First-principles data

crystal, symmetry, case, method, result, experiment
β-quartz germanium(IV) oxide, -, -, PBEsol, volume 16.5 Å³ per atom, GeO2 (P42/mnm): volume = 9.21 Å³/atom (diffraction)
Mn2Cu3Ni3, P4mm, -, PET-OMat-S (machine-learned potential), elastic constant C44 98.13 GPa, -
Li2SnN2, P-3m1, +1.5% uniaxial strain along [0001], TPSS, "energy relative to the unstrained cell 1.090 meV/atom; uniaxial stress, positive in tension 2.272 GPa", -
CuZr, Cm, -1% biaxial strain in the (001) plane, PET-OMAD-S (machine-learned potential), volume 16.7 Å³ per atom, -
ZrWN2, P-3m1, -, r2SCAN, volume 11.0 Å³ per atom, -
YHfZr3AlN2, P3m1, -, LDA+SOC, density of states at the Fermi level 0.639 states/eV per atom, -
ScAlN2, C2/m, -, HSE06, theoretical band gap 1.91 eV, -
Al2CO, R3m, on the lattice of Ga2CO, SevenNet-l3i5 (machine-learned potential), lowest optical phonon at the zone centre (negative if imaginary) 182.4 cm⁻¹, -